Calculated properties

Formula; Symmetry; System; Functional; Result; experimental value
Pt2NiRu; Fm-3m; -; DFT (PBEsol); "DOS within ~0.2 eV of EF 1.299 states/eV per atom; average Fermi velocity 2.627 10⁵ m/s; DOS spin polarization near EF -18.32 %; maximum site-projected spin moment 1.143 μB"; -
LaAgTe; P4/nmm; +1.5% uniaxial strain along [100]; r2SCAN meta-GGA; "DOS within ~0.2 eV of EF 0.220 states/eV per atom; strain energy per atom 0.856 meV atom⁻¹; stress along the uniaxial loading direction (positive for tension) 0.618 GPa"; -
TaHf2W3; P4/mmm; on the lattice of TaNb2W3; OFR2; DOS within ~0.2 eV of EF 1.211 states/eV per atom; -
GaAgSc; P-6m2; -; HISS; "DOS within ~0.2 eV of EF 0.384 states/eV per atom; average Fermi velocity 6.617 10⁵ m/s; VRH shear modulus G 56.82 GPa; isotropic Young's modulus in the Voigt–Reuss–Hill (VRH) scheme 141.4 GPa; elastic stiffness c11 201.9 GPa; elastic stiffness c12 70.29 GPa"; -
MgScGa6; P4/mmm; -; N12; DOS within ~0.2 eV of EF 0.456 states/eV per atom; -
ZnSrLiF6; P312; (0001) biaxial strain, ε = -0.75%; DFT (PBEsol); "DOS within ~0.2 eV of EF 1.038 states/eV per atom; strain energy per atom 0.346 meV atom⁻¹; average in-plane normal stress (+ tensile, − compressive) -0.617 GPa"; -
NiCu2Sr2O2Se2; I4/mmm; -; r²SCAN+rVV10; "DOS within ~0.2 eV of EF 0.409 states/eV per atom; DOS spin polarization near EF -44.51 %; maximum site-projected spin moment 0.966 μB"; ordered moment = 1.31 μB (for Ni, 5 K, powder neutron diffraction)
V3Ru2Ir; C2/m; on the lattice of V3Co2Ir; DFT (PBEsol); DOS within ~0.2 eV of EF 1.118 states/eV per atom; -